How well do first-principles methods describe TlPbAs3S6 (Fdd2)?

Density
- measured: 5.09 g/cm³ (edenharterite, calculated from X-ray cell)
- calculated, r2SCAN: 4.88 g/cm³

Volume
- measured: 24.40 Å³/atom (diffraction)
- calculated, r2SCAN: 25.66 Å³/atom